First-principles data

Compound	Space group	System	Functional	Remark	Result	expt.
hexagonal InN	-	(10-10) surface, 9.2 Å film	vdW-DF-C09	-	calculated minimum vertical band gap 0.419 eV	bulk InN (P63mc): band gap = 0.7 eV (photoluminescence)
CdZnTe2	I-42d	(110) surface, 11.1 Å film	PBE+D3(BJ)	-	calculated E_g 1.6 eV	-
LiSr4Mg	I422	neutral V_Mg defect, 24-atom cell	DFT (PBE)	-	DOS within ~0.4 eV of E_F 1.017 states/eV per atom	-
InGaO3	R-3	(10-11) surface, 8.6 Å film	SevenNet-l3i5 (machine-learned potential)	-	surface energy γ 1.4 J/m^2	-
In4SbAs3	P-43m	-	mBJ	-	calculated E_g 0.3 eV	-
ScPtIn	P31m	-	DFT (PBEsol)	-	a 7.560 Å; cell parameter along the c axis 3.446 Å	-
zinc-blende GaSb	-	(110) surface, 4.4 Å film	PET-OMat-S+D3(BJ) (machine-learned potential)	-	surface energy γ 0.6 J/m^2	-
In3Ga2P3As2	Cm	neutral V_In defect (next to 4 P), 30-atom cell	DFT (PBE)	-	average outward displacement of the defect's nearest neighbors -0.221 Å; largest displacement of a host atom 0.272 Å	-
ZrS2	P-3m1	sheet, 1 layer	DFT-LDA	-	cleaving energy 0.2 J/m^2	-
Heusler TiRu2Al	-	(110) surface, 4.3 Å film	DFT-LDA	doubtful: it includes the strain energy of another functional's geometry	surface energy γ 2.7 J/m^2	-
Bi2Sb2Se3TeS2	Cm	-	PBE+D3(BJ)	doubtful: the gap is so narrow that the bands may be inverted	directionally averaged hole effective mass (harmonic mean) 0.312 m₀	-
Ga2TeSe	R3m	-	PBE+D3(BJ)	doubtful: the gap is so narrow that the bands may be inverted	directionally averaged hole effective mass (harmonic mean) 0.126 m₀	-
zinc-blende SnC	-	-	MACE-MPA-0 (machine-learned potential)	-	compression modulus 134 GPa	-
CaHgAs	P-62m	-	DFT (PBEsol)	-	mean atomic volume 24 A^3/atom	-
GeSi3O8	Cmmm	neutral V_O defect (site 1 of 3), 24-atom cell	PBE0@PBE	-	calculated largest eigenvalue gap in the neighborhood of the Fermi level 5.628 eV; calculated HOMO-LUMO gap 5.628 eV	-
SnSTe	P3m1	free-standing 2D crystal, 1 layer	PBEsol+D3	-	DOS within ~0.2 eV of E_F 0.384 states/eV per atom	-